First-principles data

With MACE-MPA-0+D3(BJ) (machine-learned potential), we obtain for Sn2GeSiO8 (space group C2) an incompressibility of 11 GPa. Calculations on hcp Hf (space group P63/mmc) with DFT (r2SCAN) yield an electronic density of states near the Fermi level (within about 0.2 eV) of 0.667 states/eV per atom and a mean magnitude of the group velocity on the Fermi surface of 4.552 10⁵ m/s. Calculations on monoclinic Ge₄Si₅C₅ (space group No. 8) (-1.2% [100] uniaxial strain) with DFT (PBE) yield an average volume per atom of 13.8 A^3/atom. Calculations on cubic TaScSn₂O₆ (space group No. 225) (at a pressure of 10 GPa) with DFT (PBEsol) yield an electron band mass of 0.23 mₑ. Calculations on rhombohedral CaSrO₂ (space group No. 166) (-1.2% [0001] uniaxial strain) with DFT (r2SCAN) yield an electron band mass of 0.54 mₑ. Calculations on SnZnS2 (space group P-6m2) with DFT (LDA) yield an electron band mass of 0.72 mₑ. With HSE06@PBE, we obtain for monoclinic AlGaIn₂O₆ (space group No. 8) a calculated direct band gap of 3.517 eV. Calculations on a two-dimensional crystal of Sc₂Ge₂S₅ with DFT (r2SCAN) yield an E_vac − E_VBM of 6.17 eV. Calculations on tetragonal InY₃N₄ (space group No. 139) with DFT (r2SCAN) yield an average volume per atom of 14.2 A^3/atom. With PBE+D3(BJ), we obtain for hexagonal ReVS₄ (space group No. 187) (same cell size and shape as WReS₄) an average nearest-neighbor distance of 2.369 Å and an average V-site bond length (6 nearest neighbors) of 2.342 Å. With SevenNet-0 (machine-learned potential), we obtain for LuTaO4 (space group Cmmm) a G_VRH of 79.22 GPa, an E_VRH of 206.8 GPa, a ν (Hill average) of 0.305, a longitudinal wave velocity of the polycrystalline aggregate of 5.623 km s⁻¹, a transverse sound velocity vt of the polycrystalline aggregate of 2.979 km s⁻¹ and a Debye temperature from elastic wave velocities of 421.4 K. With DFT (PBEsol), we obtain for rhombohedral VTi₃O₆ (space group No. 146) (+0.75% [11-20] uniaxial strain) a cell parameter a of 5.000 Å, a c of 13.92 Å, a theoretical density of 4.778 g/cm3, an average nearest-neighbor distance of 1.976 Å, a distance from vanadium to the closest atom in its first coordination shell of 2.020 Å and a maximum first-shell V–neighbour separation r_max of 2.040 Å. Calculations on tetragonal SnZn₄SiO₈ (space group No. 82) with SevenNet-0 (machine-learned potential) yield an average volume per atom of 12.9 A^3/atom. With DFT (PBE), we obtain for rhombohedral Al₂PAs (space group No. 160) (+1.5% equibiaxial strain in (0001)) a strain-induced change in total energy of 4.982 meV/atom and an average in-plane stress (tensile positive) of 2.393 GPa. Calculations on CsFe2Se3 (space group Cmcm) with DFT (PBEsol) (remark: not the ground state) yield a magnetic moment of 0.96 μB per atom. Calculations on chalcopyrite silver indium selenide with PBE+D4 yield an average volume per atom of 28.0 A^3/atom. When it is measured, the volume is 27.00 Å³/atom (diffraction). With hybrid DFT (HSE06), we obtain for a two-dimensional crystal of TiSnS₂Se₂ a calculated energy gap of 0.00 eV. Calculations on Sr2ZrTiO6 (space group P4mm) with DFT (PBEsol) yield a calculated energy gap of 1.91 eV. Calculations on cubic perovskite strontium cobaltite (opposite spins on successive (110) layers) with DFT (PBE) yield a magnetic moment of 0.00 μB per atom. As measured, SrCoO3 (cubic perovskite, Pm-3m) has a saturation moment per atom of 0.5 μB. Calculations on monoclinic Pt₃PdSe₃Te (space group No. 6) with MACE-MPA-0 (machine-learned potential) (remark: without LO-TO splitting) yield a highest optical phonon frequency at Γ of 232 cm⁻¹. With DFT (PBE), we obtain for orthorhombic InNi₂Sb (space group No. 31) (+2% [100] uniaxial strain) a maximum first-shell Sb–neighbour separation r_max of 2.654 Å and a mean strain normal to the load axis of -1.369 %. With MACE-MPA-0 (machine-learned potential), we obtain for B-type yttrium oxide an incompressibility of 144 GPa. Experimentally, it has a bulk modulus of 159 GPa (powder, pressure-volume equation of state). Calculations on tetragonal Sn₂Pb₃Se₂Te₃ (space group No. 107) (at a pressure of 2 GPa) with PET-OMat-S (machine-learned potential) yield an average volume per atom of 31.0 A^3/atom. With DFT (PBE), we obtain for HfTiSe4 (space group R-3m) a calculated energy gap of 0.00 eV.